Formula; Symmetry; System; Functional; Remark; Computed E_g (direct) [eV]; measured
Hg2SSe; P3m1; (11-20) surface, 6.4 Å film; HSEsol; -; 1.986; -
rock-salt MgSe; Fm-3m; -; HSE06@PBE; -; 3.540; MgSe (zinc blende, F-43m): band gap 4.05 eV (300 K)
alpha-lead(II) oxide; -; -; HSE06@PBE; -; 3.234; smallest direct gap 2.84 eV (300 K, optical absorption)
epsilon-gallium selenide; -; two-dimensional (2D) nanosheet, 2L; HSE06@PBE; -; 2.255; bulk GaSe (ε, P-6m2): smallest direct gap 2.13 eV (single crystal, 4.2 K, magneto-optical absorption)
ordered Sn0.4Ge0.6Se0.4Te0.6 (010) surface; Cm; 4.2 Å thick film; DFT (PBEsol); -; 0.575; -
ordered Hf0.25Zr0.75Se2; P-3m1; two-dimensional (2D) nanosheet, 1-layer-thick film; HSE06@PBE; -; 1.216; -
3R-tungsten disulfide; -; two-dimensional (2D) nanosheet, 2L; PBE0@PBE; -; 3.026; bulk WS2 (3R, R3m): smallest direct gap 2.06 eV (77 K, A exciton transition energy, exciton binding not added)
AsO6PbSb (11-20) surface; P312; 7.8 Å thick film; HSE06@PBE; -; 4.190; -
antimony telluride; R-3m; two-dimensional (2D) nanosheet, 2L; HSE06 hybrid DFT; -; 0.611; -
3R-molybdenum diselenide; -; two-dimensional (2D) nanosheet, 3L; r²SCAN+rVV10; -; 1.510; bulk MoSe2 (P63/mmc): smallest direct gap 1.42 eV (bulk)
rhombohedral germanium telluride (11-20) surface; -; 8.3 Å thick film; PBE0@PBE; -; 1.619; -
ordered GaSe0.5S0.5; R3m; -; HSE06@PBE; -; 1.862; -
ordered Sn0.5Si0.5SSe; Pm; two-dimensional (2D) nanosheet, 2L; optB88-vdW; doubtful: the gap is so narrow that the bands may be crossed or inverted; 0.624; -
ordered Hf0.5Ti0.5O2 (001) surface; P2/c; 5.1 Å thick film; HSEsol; -; 4.579; -
AlGa2N3; P-3m1; -; WC; -; 2.256; AlGa2N3 (alloy, P63mc): band gap 4.09 eV (film, photoluminescence peak)
Cl3HRb4 (110) surface; P4/mmm; 12.9 Å thick film; HSE06@PBE; -; 4.015; -